Calculated properties

NbCu in P-6m2 | DFT-PBEsol | formation energy 0.24 eV/atom
Ru2CoPtSi8 in P2/m | PET-OMat-S (machine-learned potential) | volume 15.0 Å^3/atom
Y2CdSe4 in P3m1, external pressure of 1.5 GPa | B3LYP | calculated bandgap 1.39 eV
BaVBi2 in I4/mmm | DFT-r2SCAN | electronic DOS in a window of about ±0.2 eV centered on the Fermi energy 0.699 states/eV per atom | largest on-site spin moment 2.414 Bohr magnetons
SnZnO2 in P4/mmm | DFT-PBE (remark: without LO-TO splitting) | ω_max(Γ) 159 1/cm
chalcopyrite lithium indium disulfide in I-42d | DFT-PBE | mass per unit volume 3.309 g/cc | average nearest-neighbor distance 2.464 Å | unit-cell parameter a 5.743 Å | c-axis length 11.31 Å | mean bond length between the S site and its 4 nearest neighbours 2.475 Å [experiment: LiInS2 (orthorhombic, Pna21): density 3.54 g/cm³]
MoSi2-type Hf2Cu, lattice fixed to that of Hf2Pd | PET-OMat-S (machine-learned potential) | lowest zone-centre optic mode frequency (negative when imaginary) 103.7 1/cm
Ti2Hf3Nb2C7 in Imm2, +1.5% biaxial strain parallel to (001), zero out-of-plane strain | DFT-PBEsol | electronic DOS in a window of about ±0.4 eV centered on the Fermi energy 0.250 states/eV per atom | strain-induced change in total energy 10.19 meV atom⁻¹ | average in-plane normal stress (+ tensile, − compressive) 9.562 GPa
half-Heusler MnPtSn in F-43m, +2% biaxial strain parallel to (111), zero out-of-plane strain | DFT-PBEsol | average nearest-neighbor distance 2.669 Å | distance from manganese to the closest atom in its first coordination shell 2.665 Å | distance from Mn to its farthest first-shell neighbor 2.691 Å
SnGeSSe in R3m | DFT-r2SCAN (remark: doubtful: it relaxed to a cell whose proportions differ from the given one's by over 8%) | lowest zone-centre optic mode frequency (negative when imaginary) 57.64 1/cm
alpha-tungsten silicide, [100] axis strained uniaxially by -2.25% | PET-OMAD-S (machine-learned potential) (remark: without LO-TO splitting) | ω_max(Γ) 424 1/cm [experiment: WSi2 (I4/mmm): highest zone-centre phonon 450 cm⁻¹ (film, Raman scattering)]
MgHgF4 in Cmmm, under biaxial strain of +0.8% in the (100) plane | DFT-r2SCAN | calculated bandgap 2.57 eV